Calculated properties

According to GGA-PBE, HfBe4Zn [P-6m2] has a minimum plasma frequency over all directions of 3.30 eV, a largest principal plasma frequency of 3.50 eV, an RMS Fermi velocity v_F,rms of 4.04 10⁵ m/s, an electron mean free path–resistivity product λρ_0 of 20.7 10⁻¹⁶ Ω m², a (ρλ)_min (best transport axis) of 20.1 10⁻¹⁶ Ω m² and a ρ_0λ along the worst transport axis of 22.0 10⁻¹⁶ Ω m².
At the PBEsol, harmonic level, L10 NiZn shows a PBEsol frequency of the lowest zone-center optical mode (imaginary given as negative) of 224 cm-1, a PBEsol wavenumber of the highest mode at q = 0 with no LO-TO correction of 267 cm-1, a min ω_ph(q) over cell-doubling q (PBEsol, < 0 if imaginary) of 66 cm-1, a largest imaginary phonon frequency from PBEsol (shown as negative, 0 if none) of 0 cm-1, a maximum phonon frequency (PBEsol) of 279 cm-1 and a PBEsol mean phonon frequency ⟨ω⟩ of 184 cm-1.
According to PBEsol, harmonic, trigonal Ag₂Te₃Se [#164] has a PBEsol frequency of the lowest zone-center optical mode (imaginary given as negative) of 49 cm-1, a PBEsol wavenumber of the highest mode at q = 0 with no LO-TO correction of 161 cm-1, a min ω_ph(q) over cell-doubling q (PBEsol, < 0 if imaginary) of 32 cm-1, a largest imaginary phonon frequency from PBEsol (shown as negative, 0 if none) of 0 cm-1, a maximum phonon frequency (PBEsol) of 161 cm-1 and a PBEsol mean phonon frequency ⟨ω⟩ of 89 cm-1.
According to r²SCAN+D4, monoclinic AlMoO₄ [#12] has a magnetization M of 0.00 μB per atom.
At the r²SCAN+rVV10 level, tetragonal YNi₂Be₂ [#139] shows a magnetization M of 0.00 μB per atom.
At the GW (G0W0 from r²SCAN) level, CsKSn2P2 [P63/mmc] (start: r²SCAN) shows a calculated band gap of 1.25 eV.
According to r²SCAN+D4, orthorhombic AlI₂Br [#36] has an atomic volume of 40.5 Å3/atom.
According to r²SCAN, trigonal TlAgCdSe₂ [#156] has an ε_inf of 9.37.
According to a calculation of effective masses (r²SCAN on HSE06's structure, without spin-orbit coupling), rhombohedral NaLiSnTeO₆ [#146] has a mean hole effective mass m_h* of 4.75 m₀, an electron DOS mass of 0.46 m₀, a lightest principal electron mass of 0.37 m₀, a m*_e along the heaviest axis of 0.53 m₀, an interband spacing to the next-higher band at the electron band edge of 5.00 eV and a hole density-of-states effective mass of 7.70 m₀.
According to r²SCAN, cubic Ti₂MoPt [#225] has a magnetization M of 0.00 μB per atom.
At the HSE level, tetragonal Ga₄SbAs₂P [#121] shows a calculated lowest direct bandgap of 1.26 eV, a D_calc of 5.11 g/cm³ and an energy relative to competing phases of 24 meV/atom.
According to a calculation of effective masses (r²SCAN on HSE06's structure, without spin-orbit coupling), tetragonal GaAlSb₂ [#122] has a mean hole effective mass m_h* of 0.33 m₀, an electron DOS mass of 0.65 m₀, a lightest principal electron mass of 0.17 m₀, a m*_e along the heaviest axis of 0.18 m₀, an interband spacing to the next-higher band at the electron band edge of 0.00 eV and a hole density-of-states effective mass of 0.94 m₀.
According to r²SCAN+rVV10, cubic BaSrTiSnO₆ [#216] has a calculated band gap of 3.52 eV.
According to r²SCAN, from the optical spectrum, cubic YCd₃ [#221] has a plasma frequency of the conduction electrons of 6.14 eV.
According to HSE, cubic Sr₃SnTe₄ [#221] has a calculated lowest direct bandgap of 1.01 eV and a calculated band gap with SOC of 0.67 eV.
According to HSE, rhombohedral CsSb(BO₃)₂ [#148] has an atomic volume of 14.5 Å3/atom.
At the HSE level, monoclinic Pb₂TeO₅ [#15] shows a static dielectric constant ε_0 of 27.0.
According to GGA-PBEsol, ilmenite-type NaMgCl₃ has a D_calc of 2.25 g/cm³.
According to r²SCAN+rVV10, Li2MgB2 [R-3m] has a formation energy from the elements of -0.13 eV per atom.
According to phonons alone in PBEsol, at 300 K, tetragonal SrRh₂B₂ [#139] has an electron mean free path λ (300 K) of 20.9 nm.
According to GGA-PBEsol, cubic Li₄Ba₃SrF₁₂ [#229] (remark: without LO-TO splitting) has a top zone-centre optical mode of 458 cm-1.
At the r²SCAN level, monoclinic PbMgGe₂O₆ [#15] shows a magnetization M of 0.00 μB per atom.
At the Boltzmann equation in PET-MAD, on a structure that the potential relaxed and DFT didn't level, orthorhombic SrPtRh₂O₆ [#63] (temperature: 300) shows a fractional contribution of the wave-like channel to κ_ph at T = 300 K from the BTE using a machine-learning potential (MLP) of 1 %, a four-phonon scattering rate normalized to the total rate for heat-carrying phonons at 300 K (BTE with MLP force constants) of 5 % and a phonon MFP at 50% of cumulative κ_L at 300 K from the Boltzmann transport equation with an MLIP of 51.8 nm.
At the HSE06+D3 level, orthorhombic bismuth sulfobromide (BiSBr) [#62] shows a calculated lowest direct bandgap of 2.84 eV, a D_calc of 6.87 g/cm³ and an energy relative to competing phases of -41 meV/atom. In the lab, BiSBr (Pnma) shows a density of 6.83 g/cm³ (298 K, X-ray). In the lab, BiSBr (Pnma) shows a smallest direct gap of 2.03 eV (film, photothermal deflection spectroscopy).
According to r²SCAN+rVV10, trigonal YBeCl [#164] has a formation energy from the elements of -1.27 eV per atom.
At the PBEsol, for the best-conducting or the mean polarisation level, tetragonal SrMgIn₈ [#83] (wavelength: 633, thickness: 10) shows a lowest plasmon energy (best-conducting or mean polarization) of 10.82 eV.
According to r²SCAN+rVV10, orthorhombic CsYCdTe₃ [#63] has a D_calc of 5.37 g/cm³, an energy relative to competing phases of -20 meV/atom and an E_coh of 3.64 eV per atom.
At the HSE level, Bi(CO3)(OH) [P212121] shows an atomic volume of 11.9 Å3/atom.
At the GGA-PBEsol level, rhombohedral Sr₃Ge₂C₆H₃ [#160] shows a D_calc of 3.94 g/cm³ and a DOS at E_F of 0.16 per eV per atom.
According to Boltzmann equation in PET-MAD, on a structure that the potential relaxed and DFT didn't, rhombohedral Ca₆PbSI₆Cl₆ [#148] (temperature: 300) has a fractional contribution of the wave-like channel to κ_ph at T = 300 K from the BTE using a machine-learning potential (MLP) of 29 %, a four-phonon scattering rate normalized to the total rate for heat-carrying phonons at 300 K (BTE with MLP force constants) of 8 % and a phonon MFP at 50% of cumulative κ_L at 300 K from the Boltzmann transport equation with an MLIP of 14.5 nm.
According to at 0 K, r²SCAN+rVV10, orthorhombic potassium trisulfide (K₂S₃) [#36] has a largest clamped electro-optic coefficient of 14.85 pm/V, a maximum n³r (clamped) of 125.0 pm/V and a best-direction ratio of clamped n³r to the dielectric constant along the field of 17.79 pm/V.
At the r²SCAN, of the electrons alone level, orthorhombic LiBaBr₃ [#63] shows an index of refraction of 1.829 and a linear birefringence of 0.020.